Ta3In (P4/mmm) | HSE12s | density of states within about 0.2 eV of the Fermi energy 0.433 states/eV per atom | mean magnitude of the group velocity on the Fermi surface 4.614 10⁵ m/s | isotropic shear modulus μ (Hill approximation) 86.45 GPa | Young's modulus E in the Hill approximation 222.3 GPa | elastic tensor component C11 262.0 GPa | elastic tensor component C12 152.5 GPa
orthorhombic Pd₅Al₃ (Cmmm, No. 65), at the lattice parameters of Ni₅Al₃ | DFT (PBEsol) | density of states within about 0.2 eV of the Fermi energy 0.273 states/eV per atom
MgIrAgIn (F-43m) | r2SCAN meta-GGA | density of states within about 0.2 eV of the Fermi energy 0.379 states/eV per atom | mean magnitude of the group velocity on the Fermi surface 8.353 10⁵ m/s | orientationally averaged unscreened plasma frequency 6.810 eV | (ρλ)_avg over directions 9.920 10⁻¹⁶ Ω m²
tetragonal Fe₂CoPtNi₂ (P4mm, No. 99), (110) in-plane biaxial strain of -0.8% | HSE06 hybrid DFT (remark: doubtful: it relaxed to a cell whose proportions differ from the given one's by over 8%) | density of states within about 0.2 eV of the Fermi energy 0.318 states/eV per atom | degree of spin polarisation around E_F -31.73 % | max. atomic spin moment m_s 3.456 μ_B | average in-plane normal stress (+ tensile, − compressive) 2.077 GPa
orthorhombic SrAg₂GaSn (Imm2, No. 44) | DFT-LDA | density of states within about 0.2 eV of the Fermi energy 0.489 states/eV per atom
cubic Li₇Zn (Fm3̄m, No. 225) | r2SCAN meta-GGA | density of states within about 0.2 eV of the Fermi energy 0.452 states/eV per atom
HfAsBi (P4/nmm) | DFT (PBEsol) | density of states within about 0.2 eV of the Fermi energy 0.274 states/eV per atom
Cu2ZrP2 (P-3m1), +4.5% uniaxial strain along [0001], other dimensions held | r2SCAN meta-GGA | density of states within about 0.2 eV of the Fermi energy 0.149 states/eV per atom | energy difference ΔE with respect to the unstrained lattice 21.62 meV/atom | uniaxial stress (tension positive) 9.526 GPa
tetragonal Si₂Al (P4/mmm, No. 123), at the lattice parameters of Ga₂Al | AM05 | density of states within about 0.2 eV of the Fermi energy 0.492 states/eV per atom
orthorhombic Si₄C₃Ge (Pmm2, No. 25) | r2SCAN meta-GGA | density of states within about 0.2 eV of the Fermi energy 0.095 states/eV per atom
Mo (Im-3m), +3% uniaxial strain along [001] | DFT (PBEsol) | density of states within about 0.2 eV of the Fermi energy 0.645 states/eV per atom | mean magnitude of the group velocity on the Fermi surface 7.746 10⁵ m/s | orientationally averaged unscreened plasma frequency 8.624 eV | ħω_p,ab 8.651 eV | c-axis Drude plasma frequency 8.570 eV | (ρλ)_avg over directions 6.010 10⁻¹⁶ Ω m²; vs experimental value: Mo (Im-3m): product of resistivity and mean free path 7.7 10⁻¹⁶ Ω m² (film, 295 K, by Fuchs' model, Fuchs-Sondheimer fit of resistivity against thickness); unstrained Mo (Im-3m): plasma energy 7.2 eV (295 K, Drude fit), plasma energy 7.5 eV
tetragonal BaPdSnSi₂ (I4mm, No. 107), +4.5% shear deformation between [001] and [110] | r2SCAN meta-GGA | density of states within about 0.2 eV of the Fermi energy 0.345 states/eV per atom | energy difference ΔE with respect to the unstrained lattice 6.707 meV/atom | shear stress τ 2.098 GPa